{"formula": "Er2CdS4", "sg": "Fd-3m", "case": "on the r2SCAN structure", "xc": "r²SCAN0", "remark": "4f levels left out", "calculated energy band gap [eV]": 3.07, "experiment": "optical gap 1.8 eV (spinel, approximate, optical absorption)"}
{"formula": "magnesiochromite (MgCr2O4)", "xc": "r²SCAN+D3", "calculated energy band gap [eV]": 2.80, "experiment": "MgCr2O4 (Fd-3m): band gap 3.1 eV (nanostructure)"}
{"formula": "MoF5", "sg": "C2/m", "xc": "PBEsol", "remark": "it relaxed far from the starting structure", "calculated energy band gap [eV]": 0.26}
{"formula": "cotunnite-type SnCl2", "sg": "No. 62", "case": "cell and ions relaxed in r2SCAN+rVV10", "xc": "CAM-B3LYP", "calculated energy band gap [eV]": 6.71, "experiment": "band gap 3.9 eV"}
{"formula": "LiBa4Ga5Se12", "sg": "No. 114", "case": "cell and ions relaxed in r2SCAN+rVV10", "xc": "mTASK", "calculated energy band gap [eV]": 3.45}
{"formula": "K2Mn(SO4)2·2H2O", "sg": "P-1", "xc": "r²SCANh", "calculated energy band gap [eV]": 5.36}
{"formula": "Re4Si7", "sg": "No. 8", "case": "r2SCAN-optimized structure", "xc": "HSE06 with spin-orbit coupling", "calculated energy band gap [eV]": 0.25, "experiment": "ReSi1.75 (alloy, triclinic, P1): band gap 0.15 eV (298 K, indirect, optical measurements)"}
{"formula": "UO", "sg": "No. 225", "case": "structure optimized with r2SCAN+U", "xc": "mTASK", "calculated energy band gap [eV]": 0.00}
{"formula": "PbVO2(SeO3)F", "sg": "No. 61", "xc": "r²SCANh", "calculated energy band gap [eV]": 3.86, "experiment": "PbVO2(SeO3)F (orthorhombic): band gap 2.69 eV"}
{"formula": "rock-salt MnO", "sg": "No. 225", "case": "structure optimized with r2SCAN+U", "xc": "G0W0 from r²SCAN+U", "calculated energy band gap [eV]": 3.10, "experiment": "band gap 3.6 eV (298 K)"}
{"formula": "CdMoTeO6", "sg": "No. 113", "xc": "r²SCANh", "calculated energy band gap [eV]": 4.30, "experiment": "band gap 3.59 eV (tetragonal)"}
{"formula": "CsSmGeSe4", "sg": "P212121", "case": "on the r2SCAN+rVV10 structure", "xc": "LC-ωPBE", "remark": "4f levels left out", "calculated energy band gap [eV]": 7.24, "experiment": "band gap 2.2 eV"}
{"formula": "B1 ZrC", "xc": "r²SCAN+rVV10", "calculated energy band gap [eV]": 0.00}
{"formula": "CdSnP2 chalcopyrite", "xc": "HSE06, corrected for spin-orbit coupling", "calculated energy band gap [eV]": 1.16, "experiment": "band gap 1.17 eV"}
{"formula": "AgAuTe4", "sg": "P2/c", "xc": "HSE06", "calculated energy band gap [eV]": 0.19, "experiment": "band gap 0 eV (metallic, no gap)"}
{"formula": "pyrite-type RuSe2", "xc": "r²SCAN+rVV10", "calculated energy band gap [eV]": 0.47, "experiment": "band gap 0.9 eV"}
{"formula": "wurtzite-derived ZnSiN2", "case": "r2SCAN-optimized structure", "xc": "r²SCANh", "calculated energy band gap [eV]": 4.68}
{"formula": "KSb", "sg": "No. 14", "case": "cell and ions relaxed in r2SCAN+rVV10", "xc": "PBE0", "calculated energy band gap [eV]": 1.86, "experiment": "band gap 0.9 eV"}
{"formula": "NaCl-type LiBr", "xc": "LDA", "calculated energy band gap [eV]": 5.14, "experiment": "band gap 7.6 eV (rock salt, mostly low-temperature values)"}
{"formula": "GdVO4", "sg": "No. 141", "xc": "optB86b-vdW", "calculated energy band gap [eV]": 2.95}
{"formula": "K2Sn2S5", "sg": "No. 15", "xc": "HSEsol", "calculated energy band gap [eV]": 2.42, "experiment": "band gap 2.36 eV (monoclinic)"}
{"formula": "orthorhombic LiCuVO4", "xc": "r²SCAN+rVV10", "calculated energy band gap [eV]": 0.99, "experiment": "optical gap 2.15 eV (single crystal, along b, ellipsometry on cooling)"}
{"formula": "CeN", "sg": "Fm-3m", "xc": "HSE06", "calculated energy band gap [eV]": 0.00, "experiment": "band gap 0 eV (a metal, no gap)"}
{"formula": "EuZn2P2", "sg": "No. 164", "xc": "PBE0", "calculated energy band gap [eV]": 1.29}
{"formula": "NaBa2Cu3S5", "sg": "C2/m", "xc": "AM05", "calculated energy band gap [eV]": 0.50}
{"formula": "sulvanite Cu3NbSe4", "sg": "No. 215", "case": "r2SCAN-optimized structure", "xc": "B3LYP", "calculated energy band gap [eV]": 2.61, "experiment": "band gap 2.14 eV (powder, optical absorption)"}
{"formula": "1T-VSe2", "sg": "P-3m1", "xc": "OFR2", "calculated energy band gap [eV]": 0.00}
{"formula": "orthorhombic ZnSb", "xc": "HSE06+D3", "calculated energy band gap [eV]": 0.59, "experiment": "band gap 0.56 eV (orthorhombic, 0 K)"}
{"formula": "cubic Sc2O3", "sg": "Ia-3", "case": "on the r2SCAN structure", "xc": "G0W0 from PBE", "calculated energy band gap [eV]": 6.34, "experiment": "band gap 6.0 eV (approximate)"}
{"formula": "γ-CsPbI3", "sg": "No. 62", "xc": "vdW-DF3-opt2", "remark": "it relaxed far from the starting structure", "calculated energy band gap [eV]": 1.80}
{"formula": "spinel ZnFe2O4", "sg": "Fd-3m", "case": "on the r2SCAN+U structure", "xc": "G0W0 from r²SCAN with spin-orbit coupling", "calculated energy band gap [eV]": 2.38, "experiment": "band gap 1.92 eV (spinel)"}
{"formula": "H3PO4", "sg": "No. 14", "xc": "PBEsol", "calculated energy band gap [eV]": 6.04}